Computed values

HSEsol gives VNbS$_{4}$ (P$\bar{6}$m2) ((0001) in-plane biaxial strain of -2.4%) a computed E$_{g}$ of 0.0 eV.

DFT-r2SCAN gives LiFeHf$_{2}$F$_{11}$ (C2/m) a maximum site-projected spin moment of 3.720 μB.

DFT-PBEsol gives AlBN$_{2}$ (P3m1) (at p = 1.5 GPa) (remark: doubtful) an average DOS within approximately ±0.4 eV of the Fermi level of 0.248 states/eV per atom.

PBE+D3(BJ) gives Hf$_{3}$Zr$_{2}$S$_{10}$ (C2/m) (+2% strain along the [010] axis, no transverse cell relaxation) an average nearest-neighbor distance ⟨d$_{NN}$⟩ of 2.541 Å, a minimum distance from Zr to its nearest neighbors of 2.556 Å and a maximum distance from Zr to its first-shell neighbors of 2.568 Å.

DFT-r2SCAN predicts that GaInNSb (P3m1) (at 1.5 GPa) has an average DOS within approximately ±0.4 eV of the Fermi level of 0.250 states/eV per atom.

HSE06@PBE predicts that Sn$_{4}$AsF$_{4}$Cl (Cm) ((010) in-plane biaxial strain of +1%) has a computed E$_{g}$ of 1.0 eV.

vdW-DF-C09 predicts that NaLaMoO$_{5}$ (P4/nmm) (at p = 3 GPa) has a computed E$_{g}$^dir of 2.969 eV.

DFT-PBEsol gives RuCoNiGe$_{6}$ (P3m1) a formation energy per atom of -0.2 eV per atom.

GW (G0W0@PBE) gives Ga$_{2}$AlPAs$_{2}$ (Imm2) a computed E$_{g}$^dir of 1.937 eV.

DFT-PBEsol gives BaIr$_{2}$B$_{2}$ (I4/mmm) a computed E$_{g}$ of 0.0 eV.

DFT-PBEsol predicts that Ta$_{4}$NbC$_{5}$ (P$\bar{6}$m2) (using the Ta$_{4}$NbN$_{5}$ cell parameters) has an average nearest-neighbor distance ⟨d$_{NN}$⟩ of 2.215 Å and a C-site bond length averaged over the 6 nearest neighbours of 2.216 Å.

DFT-PBE predicts that γ-Cu$_{3}$Sn (at p = 3 GPa) has a mean atomic volume of 14 Å³ per atom. When Cu3Sn (Cmcm) at ambient pressure is measured, the volume is 14.28 Å³/atom (293 K, diffraction).

EAM (force field) predicts that D023 zirconium trialuminide (I4/mmm) ((001) in-plane biaxial strain of +1.5%) has a mean atomic volume of 18 Å³ per atom. When unstrained ZrAl3 (I4/mmm) is measured, the volume is 17.34 Å³/atom (diffraction).

TPSS predicts that InGaNAs (P3m1) (remark: doubtful) has a mean Fermi speed of 4.788 10⁵ m/s.

DFT-PBEsol gives Zn$_{5}$S$_{3}$Te$_{2}$ (C2) (+3% [010] uniaxial strain) a hole conductivity effective mass (directional harmonic mean) of 0.292 m0, an elastic strain energy of 3.297 meV atom⁻¹ and a tension-positive uniaxial stress of 1.630 GPa.

PBEsol+U predicts that CoSO4 (Cmcm) (at 4.5 GPa) has a net magnetic moment μ of 0.5 μB per atom.